formula, space group, system, theory, result, measured
Mg2CdSe3, "Cc, monoclinic", -, HSE06 hybrid DFT, calculated minimum direct band gap 2.83 eV; calculated Eg^SOC 2.70 eV; mass per unit volume 4.05 g/cm^3; energy relative to the most stable decomposition products 5 meV/atom, -
PbPa15N16, "Im-3m, cubic", -, DFT (PBEsol), cell volume per atom 15 Å3/atom, -
LuNi2Ge2, "I4/mmm, tetragonal", "(001) facet, spin polarization neglected", r²SCAN+rVV10, surface energy 1.7 J m-2, -
ZnSc2Se4 spinel, -, -, HSE06 hybrid DFT, calculated minimum direct band gap 0.99 eV, "band gap 1.33 eV (powder, band-to-band photoluminescence peak)"
HoGa, "Pm-3m, cubic", -, r2SCAN meta-GGA, formation enthalpy -0.6 eV per atom, -
stannite-type CuZn2GaS4, -, -, r2SCAN meta-GGA, vertical energy gap from the conduction band edge to the next band up 1.03 eV; smallest energy separation to the next band among states near the valence band maximum 0.02 eV; mh* along the lightest direction 1.04 mₑ; hole effective mass in the heaviest direction 1.18 mₑ; energy separation between the VBM and the opposite-spin valence band edge 0.00 eV; energy separation between the highest and second-highest valence bands at the VBM k-point 0.08 eV, -
ordered Zr1.5Ti0.5Cu, "P4mm, tetragonal", -, r2SCAN meta-GGA, elongation of the Wulff polyhedron 1; flatness of the equilibrium crystal shape 1.107; dominant facet family's share of the equilibrium crystal shape (ECS) area 42 %; area-averaged γ of the equilibrium crystal shape (ECS) 1.87 J m-2; formation energy of a 5 nm nanoparticle 0.157 eV per atom; Wulff crystal sphericity 0.96, -
CaZrAu2Ga2, P-6m2, -, r2SCAN meta-GGA, magnetic moment 0.0 μB per atom, -